Compound & Space group & Case & Method & Remark & Computed smallest direct gap [eV] & lab value \\
\hline
BP & P63/mmc & - & r2SCAN & doubtful: the gap is so narrow that the bands may be crossed or inverted & 0.238 & BP (F-43m): smallest direct gap = 4.25 eV (film, photo- and electroreflectance) \\
Sn₅O₆ (tin oxide) & P2₁/c & - & HSE06@PBE & - & 2.360 & - \\
Al₅As₅PSb & Cm & - & r2SCAN+D4 & - & 0.998 & - \\
half-Heusler HfNiSi & - & -1.5% equibiaxial strain in (001) & GW (G0W0@PBE) & - & 1.891 & - \\
InAl2P3 & Pmm2 & +3% uniaxial strain along [010] & HSE06@PBE & - & 2.058 & - \\
InGa₂As₃ (indium gallium arsenide) & Imm2 & at 0.5 GPa & HSE06 & - & 0.998 & - \\
ScAl₃O₆ (scandium aluminum oxide) & P3̄m1 & -3% equibiaxial strain in (0001) & GLLB-SC & - & 7.428 & - \\
diamond cubic elemental silicon & Fd3̄m & - & GW (G0W0@PBE) & - & 3.186 & smallest direct gap = 3.4 eV (diamond, approximate) \\
InGa3TeSe3 & P3m1 & +1.5% biaxial strain in the (0001) plane, other dimensions held & LDA & doubtful: the gap is so narrow that the bands may be crossed or inverted & 0.109 & - \\
ordered CuIn₀.₇₅Ga₀.₂₅O₂ & P2/m & [100] axis strained uniaxially by +1% & PBEsol & - & 0.455 & - \\
Sb₂Se₂Te & R3̄m & +3% (0001) biaxial strain, out-of-plane dimension fixed & GLLB-SC & - & 0.639 & - \\
rock-salt CsCl & Fm-3m & - & r2SCAN+D4 & - & 5.545 & CsCl (CsCl type, Pm-3m): band gap = 8.3 eV (mostly low-temperature values) \\